Calculated properties

r2SCAN meta-GGA gives FeRuAl2 (I4/mmm) a net spin moment of 0.00 μ_B/atom. r2SCAN+rVV10 predicts that RbCuMn3Te4 (Imm2) has a ρ of 5.40 g/cc, a formation energy ΔEcp relative to the most competing phases of 63 meV per atom, an atomisation energy per atom of 3.41 eV/atom and a D(EF) of 0.28 per eV per atom. r2SCAN meta-GGA predicts that CuCo2VS4 (Cmm2) has a largest atomic magnetic moment of 1.72 Bohr magnetons, a magnetisation μ0M of 0.00 T and an energy gain of the FM state over the most stable alternative spin configuration of -18 meV per magnetic atom. r2SCAN+U gives Rb2FeO3 (C2/c) (species: H2O) an energy released on H2O uptake of 1.94 eV per molecule and a H2O mass uptake (step 1) of 2.0 %. HSE06 hybrid DFT predicts that CsLaCu2S4 (Pc) has a computed band gap of 2.14 eV. r2SCAN meta-GGA gives Cd2Co3O8 (C2/m) a largest atomic magnetic moment of 0.77 Bohr magnetons, a magnetisation μ0M of 0.00 T and an energy gain of the FM state over the most stable alternative spin configuration of -3.3 meV per magnetic atom. r2SCAN meta-GGA predicts that NaSc(CO3)2 (R-3) has a net spin moment of 0.00 μ_B/atom. r2SCAN+U predicts that Mn2O3 (P-31c) has a computed smallest direct gap of 0.76 eV. As measured, Mn2O3 (ζ, perovskite, P-1) has a band gap of 0.45 eV (direct). PBEsol+U+V (U and V by linear response) predicts that RbFeSiO4 (Pna21) (element: Fe) has a band gap calculated with PBEsol+U+V of 4.09 eV. r2SCAN meta-GGA predicts that LiB3CO3 (C2) has a formation energy of -1.74 eV/atom. r2SCAN meta-GGA predicts that CuMnF5 (C2/c) has a formation energy of -2.35 eV/atom. r2SCAN meta-GGA predicts that FeCoNiP (I-4) has a volume per atom of 10.9 Å^3/atom. r2SCAN meta-GGA predicts that Li4AgCl5 (P21) has a formation energy of -1.78 eV/atom. r2SCAN meta-GGA gives Li2TmScO4 (R-3m) a ρ of 5.56 g/cc. r2SCAN+rVV10 predicts that Co2HfSi (Pnma) (remark: the magnetic order is undecided) has a largest atomic magnetic moment of 0.74 Bohr magnetons, a magnetisation μ0M of 0.00 T, a modulus of the electron spin polarization P(EF) of 0.0 % and an energy gain of the FM state over the most stable alternative spin configuration of -3 meV per magnetic atom. r2SCAN+U+rVV10 predicts that RuMoCl6 (R32) has a ρ of 3.65 g/cc, a formation energy ΔEcp relative to the most competing phases of 36 meV per atom and a D(EF) of 0.32 per eV per atom. r2SCAN meta-GGA predicts that LiTaTeO6 (P21) has a formation energy of -2.08 eV/atom. r2SCAN meta-GGA gives Mg2GaSi2N5 (P21) a formation energy of -1.19 eV/atom. r2SCAN meta-GGA predicts that Ta2O3Cl3 (P4/mmm) has a formation energy of -2.37 eV/atom. r2SCAN meta-GGA predicts that LaAl3 (Pm-3m) has an incompressibility of 66 GPa. Experiment gives LaAl3 (P63/mmc) a bulk modulus of 63 GPa (high-pressure equation of state). r2SCAN meta-GGA gives Sr2LaTi2O7 (I4mm) (remark: the magnetic order is undecided) a net spin moment of 0.00 μ_B/atom. DFT (PBE) gives Ti2VIr (Fm-3m) a ρ of 9.35 g/cc, a formation energy ΔEcp relative to the most competing phases of 1 meV per atom, an atomisation energy per atom of 6.37 eV/atom and a D(EF) of 0.91 per eV per atom. r2SCAN meta-GGA predicts that Y3Fe4S8 (C2) has a formation energy of -1.30 eV/atom. r2SCAN meta-GGA predicts that KTi4CO4 (R-3m) (NM calculation) has a volume per atom of 10.8 Å^3/atom. r2SCAN meta-GGA gives Ti2FeCu3Ga2 (Pn-3m) a ρ of 7.58 g/cc, a formation energy ΔEcp relative to the most competing phases of 26 meV per atom, an atomisation energy per atom of 4.19 eV/atom and a D(EF) of 0.33 per eV per atom. DD-r2SCANH gives Si2O3F2 (I-42d) a computed band gap of 12.93 eV. r2SCAN+D4 predicts that CdXe2Br2 (P-3m1) has a formation energy of -0.67 eV/atom. r2SCAN+rVV10 gives MgAu7Sb (Amm2) a net spin moment of 0.00 μ_B/atom. r2SCAN+U gives rock-salt CoO (Fm-3m) an elastic shear modulus of 80 GPa and a modulus of elasticity of 210 GPa. In experiments on it, the shear modulus is 72 GPa (polycrystal, 298 K) and the Young's modulus is 170 GPa (before the drop near the Néel temperature). r2SCAN meta-GGA predicts that SmIn4Te5 (R-3m) (remark: 4f moments left out) has a net spin moment of 0.00 μ_B/atom. r2SCAN meta-GGA predicts that CsAg3S2 (R-3m) has a net spin moment of 0.00 μ_B/atom. r2SCAN+rVV10 predicts that TaI4Br (P-1) has a ρ of 5.63 g/cc and an atomisation energy per atom of 3.23 eV/atom.